Formula & Space group & Case & experimental value & Method & Remark & Result \\
\hline
HfMoPt8 & P-1 & - & - & r²SCAN & doubtful: it includes the strain energy of another functional's geometry & energy of formation -0.5 eV per atom \\
ZnGa2 & P4/mmm & - & - & PBE & - & volume 18 Å³ per atom \\
TiRuO3 & R3c & -3% biaxial strain parallel to (0001) & - & r²SCAN & - & calculated band gap 0.4 eV \\
SrEr2NiO5 & P4/mbm & - & - & PBE+U & - & energy of formation -3.1 eV per atom \\
WC-type NbN & P-6m2 & +2% biaxial strain in the (0001) plane, other dimensions held & - & rSCAN & - & density of states within about 0.2 eV of the Fermi level 0.090 states/eV per atom \\
bcc Nb & - & - & volume = 17.98 Å³/atom (diffraction) & r²SCAN & - & volume 18 Å³ per atom \\
LuScTa2O8 & C2 & -3% biaxial strain parallel to (001) & - & PBE & - & hole mass (harmonic mean over directions) 1.877 m_e; energy relative to the unstrained cell 16.56 meV/atom; mean in-plane stress, positive in tension -7.882 GPa \\
HfSnS2Se2 & P3m1 & -0.75% uniaxial strain parallel to [11-20] & - & SevenNet-l3i5+D3(BJ) (machine-learned potential) & without LO-TO splitting & top optical phonon 316 cm⁻¹ \\
RbCdScN2 & P-4m2 & - & - & B3LYP & - & calculated band gap 1.6 eV \\
PbSnCS & P3m1 & - & - & MACE-MPA-0 (machine-learned potential) & doubtful: it includes the strain energy of another functional's geometry & energy of formation 0.5 eV per atom \\
HfZrN2F2 & P-4m2 & - & - & PET-MAD-S 1.6 (machine-learned potential) & without LO-TO splitting & top optical phonon 671 cm⁻¹ \\
ordered AlP0.5Sb0.5 & P4/mmm & - & - & WC & - & volume 20 Å³ per atom \\
PdCuAuIn & F-43m & at 5 gigapascals & - & r²SCAN & - & density of states within about 0.2 eV of the Fermi level 0.295 states/eV per atom; mean Fermi velocity 12.20 10⁵ m/s \\
Pr4Co5P5 & Cmcm & - & - & PBE & - & lattice constant a 3.909 Å; lattice constant b 30.48 Å; lattice constant c 8.071 Å \\
SnGe9 & R3m & - & - & MACE-MPA-0 (machine-learned potential) & without LO-TO splitting & top optical phonon 266 cm⁻¹ \\
Mg4Zn3O7 & R-3m & - & - & PBEsol & - & mean electron mass 0.29 electron masses \\